DFT results

formula & space group & case & functional & result & experiment \\
\hline
full-Heusler Ni$_2$HfSn & - & - & r²SCAN+D4 & longitudinal wave velocity v$_l$ 4.66 km/s; speed of sound (shear) 2.25 km/s; Debye temperature 300 K & Debye temperature 280 K (calorimetric, low-temperature specific heat) \\
rock-salt sodium chloride & - & - & PBE+D3 & static dielectric constant κ 5.6 & static permittivity 5.9 (halite, 100 Hz to 10 MHz) \\
ferroelectric lithium tantalate & - & r2SCAN-optimized structure & DD-RSH-CAM with spin-orbit coupling & calculated E$_g$ 6.47 eV & band gap 4.5 eV (UV absorption edge) \\
full-Heusler Co$_2$FeGa & - & - & vdW-DF3-opt2 & cell parameter a 5.676 Å & a = 5.737 Å (298 K) \\
La3CuGeSe7 & P63 & - & BEEF-vdW & calculated min. direct gap 1.24 eV & band gap 2.0 eV (hexagonal, approximate value) \\
marcasite FeTe2 & Pnnm & - & optB86b-vdW & magnetic moment per atom 0.00 μB/atom & - \\
cubic perovskite rubidium calcium fluoride & - & - & HSE06 & atomic volume 18.0 Å³/atom & volume 17.56 Å³/atom (diffraction) \\
mullite-type Bi$_2$Fe$_4$O$_9$ & - & - & r²SCAN+rVV10 & enthalpy of formation -1.59 eV atom⁻¹ & - \\